Simulation summary

* ordered InP0.5As0.5 (P-4m2): HSE06 hybrid DFT calculated energy gap 0.63 eV
* ordered Hf0.25Zr0.75O2 (P-4m2), neutral hafnium vacancy, 48-atom cell, from the pure elements: optB88-vdW (remark: doubtful: it includes the strain energy of another functional's geometry) E_f 16.72 eV
* ordered GaP0.5As0.5 (Pm): DFT (PBEsol) volume 21.3 Å3/atom
* wurtzite GaN (P63mc), (10-10) surface, 5.6 Å film: DFT (PBE) EA 3.91 eV [measured: electron affinity 4.06 eV ((10-10) face, scanning tunnelling spectroscopy in vacuum)]